Simulation summary

| crystal | space group | case | theory | remark | electron affinity [eV] | measured |
|---|---|---|---|---|---|---|
| β-Si3N4 | P63/m | (0001) surface, 7.3 Å film | PBE+D3(BJ) | - | 3.73 | Si3N4 (amorphous): electron affinity 2.1 eV |
| GeSb2SeTe3 | R3m | sheet, 1 layer | vdW-DF-cx | doubtful | 5.21 | - |
| wurtzite AlAs | P63mc | (10-10) surface, 3.4 Å film | RPBE | - | 3.00 | AlAs (F-43m): electron affinity 3.5 eV (300 K) |
| rhombohedral SnGeSSe(11-20) surface | R3m, #160 | thickness t = 8.0 Å | r²SCAN | - | 3.84 | - |
| InBPSb | P3m1 | (11-20) surface, 7.8 Å film | WC | - | 3.85 | - |
| wurtzite CdTe(10-10) surface | P63mc, #186 | thickness t = 16.2 Å | HSE06@PBE | - | 4.02 | CdTe (F-43m): electron affinity 4.28 eV |
| orthorhombic Si2N2O(110) surface | Cmc21, #36 | thickness t = 18.9 Å | RPBE | - | 2.89 | - |
| zinc-blende SnC(110) surface | F-43m, #216 | 3.6 Å layer with hydrogen surface passivation | PBE+D3(BJ) | - | 1.96 | - |
| monoclinic CuNbO3(100) surface | C2/m, #12 | thickness t = 5.1 Å | AM05 | - | 4.27 | - |
| orthorhombic Ta2O5(010) surface | Pmmn, #59 | thickness t = 19.5 Å | GGA-PBE | - | 4.35 | Ta2O5 (phase not stated): electron affinity 3.3 eV |
| Al3Sb2P | I-4m2 | (100) surface, 4.2 Å film | GGA-PBE | - | 3.82 | - |
| tetragonal rutile SnO2(001) surface | - | thickness t = 4.9 Å | HSE06@PBE | - | 5.80 | SnO2 (P42/mnm): electron affinity 4.9 eV |
| MgGe5O6 | - | 2D slab | r²SCAN | doubtful | 3.05 | - |
| 3R-MoS2 | R3m, #160 | 2D slab, 1 ML | PBE0@PBE | - | 3.46 | MoS2 (P63/mmc): electron affinity 4 eV |
| BiSb3Se6 | - | 2D slab | HSE | - | 4.77 | - |
| rhombohedral MgCdTe2(11-20) surface | R3m, #160 | thickness t = 4.6 Å | LAK | - | 3.12 | - |
| tetragonal MgTaNbO6(100) surface | P-421m, #113 | thickness t = 9.5 Å | SCAN | - | 5.09 | - |
| galena (PbS) | - | (001) surface plane, thickness t = 14.7 Å | r²SCAN | - | 3.35 | PbS (Fm-3m): electron affinity 4.6 eV (300 K) |
| orthorhombic Rb2S3(100) surface | Cmc21, #36 | thickness t = 3.7 Å | GGA-PBEsol | - | 2.84 | - |
| SnBeS2 | Cm | sheet, 2 layers | r2SCAN+D3(BJ) | doubtful | 4.40 | - |
| beta-GaS | P63/mmc | sheet, 1 layer | rev-vdW-DF2 | - | 3.98 | - |
| orthorhombic Cd3S2Se(010) surface | Imm2, #44 | thickness t = 12.6 Å | r²SCAN | - | 4.35 | - |
| B4 MgS(10-10) surface | - | thickness t = 10.5 Å | WC | - | 3.33 | - |
| trigonal GeSi2C2Sn(11-20) surface | P3m1, #156 | thickness t = 7.0 Å | GGA-PBEsol | - | 4.31 | - |